formula, space group, system, method, remark, result, measured
TiGeSi, C2/c, "(001) surface plane, 6.5 Å thick film", PW91, -, density of states within about 0.2 eV of the Fermi level 0.990 states/eV per atom, -
B33 ZrNi, Cmcm, -, DFT-PBE, -, lattice constant a 3.302 Å; lattice constant b 9.988 Å; lattice constant c 4.075 Å; density 7.411 g/cm³; mean distance to the nearest neighbour 2.654 Å; shortest distance between two atoms 2.627 Å, "a = 3.268, c = 4.101 Å (on the paper's own axes)"
TiSiN2O, Cc, -, DFT-PBE, -, shear modulus (Hill average) 45.68 GPa; Young's modulus (Hill average) 120.7 GPa; highest zone-centre vibration of the computed cell 930.9 cm⁻¹; Poisson's ratio (Hill average) 0.321; longitudinal speed of sound in a polycrystal 7.909 km/s; transverse speed of sound in a polycrystal 4.062 km/s, -
Pt2CuAl, P4/mmm, "neutral Cu vacancy, 32-atom simulation cell, with respect to the elemental phases", DFT-PBEsol, -, defect formation energy 1.4 eV, -
TiVSiGe, Pm, "Ga substituting for Ge, under -0.8% of biaxial strain in the (010) plane (on the ordered crystal's own axes), 1 in 6", DFT-PBEsol, -, substitution energy 0.0 eV, -
AlPb, C2/m, "(100) surface plane, 21.1 Å thick film", DFT-PBEsol, -, density of states within about 0.2 eV of the Fermi level 0.470 states/eV per atom, -
BiSb3Te6, Pm, "sheet, 1 layer", PBE+D3, -, ionization energy 5.0 eV, -
Sn2H, -, sheet, DFT-PBEsol, -, ionization energy 4.6 eV, -
InGa4As3Sb2, Imm2, "(010) surface plane, 4.3 Å thick film", DFT-PBE, -, theoretical band gap 0.5 eV, -
SnS2, I-42d, "(110) surface, 15.2 Å film", rVV10, -, theoretical smallest direct gap 1.344 eV, bulk SnS2 (P-3m1): smallest direct gap = 2.88 eV (optical measurement)
SnPb2SeTe2, P-3m1, -, DFT-r2SCAN, -, volume 32 Å³/atom, -
NaCl-type scandium monocarbide, -, -, DFT-r2SCAN, -, lattice constant a 4.678 Å, -
WC-type CrC, P-6m2, "(11-20) surface, 6.7 Å film", optB88-vdW, doubtful, work function 4.3 eV, -
Sc2Al, P63/mmc, "(10-10) surface plane, 12.6 Å thick film", DFT-r2SCAN, -, mean distance to the nearest neighbour 2.881 Å; distance between the film's outermost nuclei 11.41 Å; shortest distance between two atoms 2.723 Å, -
ZrGeO4, I-4m2, -, DFT-r2SCAN, -, theoretical band gap 3.6 eV, -
anti-rutile dititanium nitride, -, "(001) surface plane, 7.6 Å thick film", RPBE, -, surface energy 2.6 J/m2, -